First-principles data

Föppl-structure LiO, biaxially strained by -0.75% in the (0001) plane by DFT (r2SCAN) -> V/N 8.1 Å³ per atom [measured: unstrained LiO (P63/mmc): volume 8.47 Å³/atom (diffraction)]
intermetallic TiMo [C2/m], uniaxially strained by +0.75% along [001] by PET-OMat-S (machine-learned potential) -> V/N 16.2 Å³ per atom
barium calcium hafnium oxide (BaCaHf₂O₆) [Pm], under uniaxial strain of +2.25% in the [010] direction, other dimensions fixed by HSE06@PBE -> calculated smallest direct gap 5.563 eV
double perovskite Cs₂AgInF₆ [Fm3̄m] by SevenNet-0+D3(BJ) (machine-learned potential) -> V/N 19.1 Å³ per atom